Calculated properties

cubic Sn₃SiGe₄ in No. 215 | GFN1-xTB (tight binding) | shear sound speed (polycrystalline): 2.141 km s⁻¹ | ΘD (elastic): 239.7 K
Sb₈Se₆TeS₅, two-dimensional crystal | LDA | valence band maximum below the vacuum level: 5.29 eV
(112̄0) rhombohedral InAlS₃ surface in No. 161, t_film = 12.7 Å | LDA | electron affinity (EA): 5.12 eV
(001) tetragonal ScInN₂ surface in No. 141, t_film = 6.8 Å | LDA | valence band maximum below the vacuum level: 4.22 eV
monoclinic SnPtS₄ in No. 12 | PET-MAD-S 1.6+D3(BJ) (machine-learned potential) | formation energy: -0.57 eV/atom
In4AlP5 in Cm, neutral P vacancy (site 2 of 5), 30-atom cell | r²SCAN (remark: doubtful: the moment doesn't fit the electron count, so bands are partly filled on this k-mesh) | cell spin magnetic moment: 0.625 Bohr magnetons | max. atomic spin moment ms: 0.056 Bohr magnetons
(110) zinc-blende SiGe surface, 9.8 Å thick hydrogen-passivated film | AM05 | electron affinity (EA): 3.25 eV
(010) hexagonal Ti₂SiGe surface in No. 187, t_film = 7.0 Å | GGA-PBEsol | mean nearest-neighbour (NN) spacing: 2.443 Å | extent of the slab's atomic coordinates along the surface normal: 5.273 Å | shortest interatomic distance d_min: 2.389 Å
(112̄0) rhombohedral Pb₂SSe surface in No. 166, t_film = 4.3 Å | GGA-PBEsol | valence band maximum below the vacuum level: 4.82 eV
MgSiO₃, (001) slab, about 7 Å thick, with sulfur in place of the outermost oxygen | GGA-PBE | mean nearest-neighbour (NN) spacing: 1.879 Å | thickness d from the bottommost to the topmost atom: 7.874 Å | distance from a substituent to the closest unsubstituted atom of the slab: 2.140 Å
monoclinic Al₆P₃As₂Sb in No. 5 | SevenNet-0 (machine-learned potential) | frequency of the lowest Γ-point optical mode (negative values denote imaginary frequencies): 93.13 cm^-1
(110) orthorhombic AlRhCo₂ surface in No. 47, t_film = 8.4 Å | LDA | magnetization M: 0.75 Bohr magnetons per atom
trigonal Sn₂SiGe₃ in No. 156 | GGA-PBEsol | density of states within about 0.4 eV of the Fermi energy: 0.091 states/eV per atom
(110) monoclinic W₂MoSi₆ surface in No. 12, t_film = 8.5 Å | GGA-PBE | γ_surf: 2.33 J/m2
tetragonal Cd₂SSe in No. 115, S_Se× defect, periodic cell with 32 atoms | GGA-PBEsol | theoretical max. energy gap near EF: 0.553 eV | theoretical E_gap (HOMO-LUMO): 0.553 eV
trigonal CsRbZrF₆ in No. 156 | GGA-PBEsol | D_calc: 4.274 g/cm³ | mean nearest-neighbour (NN) spacing: 2.225 Å | a-axis length: 6.236 Å | cell length c: 4.887 Å | avg. distance from Cs to its 12 NNs: 3.128 Å | avg. distance from Rb to its 12 NNs: 3.128 Å
trigonal Li₃FeF₆ in No. 162, O_F defect, with 16.7% oxygen | GGA-PBE | cell spin magnetic moment: 4 Bohr magnetons | max. atomic spin moment ms: 2.730 Bohr magnetons
monoclinic WMoS₂Se₂ in No. 6, two-dimensional crystal, layer count 1 | rev-vdW-DF2 | theoretical smallest direct gap: 1.630 eV; vs observed: WMoS2Se2 (alloy, P63/mmc): optical gap 1.74 eV (nanostructure, UV-Vis absorbance)
rock-salt HfC | LDA | density of states within about 0.2 eV of the Fermi energy: 0.145 states/eV per atom
monoclinic GeSiO₄ in No. 4 | GGA-PBEsol | a-axis length: 4.999 Å | b lattice parameter: 5.037 Å | cell length c: 7.036 Å | D_calc: 3.087 g/cm³ | mean nearest-neighbour (NN) spacing: 1.665 Å | lattice parameter β (conventional cell): 90.21 deg
orthorhombic GaAl₂AsSb₂ in No. 44 | GGA-PBEsol | directional harmonic mean hole mass ⟨1/mh*⟩⁻¹: 0.120 m_e | isotropic shear modulus μ (Hill approximation): 32.09 GPa | aggregate Young's modulus Y (VRH): 81.22 GPa | Poisson's ratio (Voigt–Reuss–Hill average): 0.266 | empirical-model Hv: 4.845 GPa
cubic CdS in No. 216 | r2SCAN+D3(BJ) | atomic volume: 25.0 Å³/atom; vs observed: volume 24.81 Å³/atom (diffraction)
monoclinic TaNbC₂ in No. 12 | SevenNet-l3i5 (machine-learned potential) (remark: without LO-TO splitting) | maximum zone-center phonon frequency (no LO-TO splitting): 641 cm^-1
triclinic Re₃S₄Cl in No. 2, two-dimensional crystal, 2-layer | GGA-PBE | valence band maximum below the vacuum level: 6.60 eV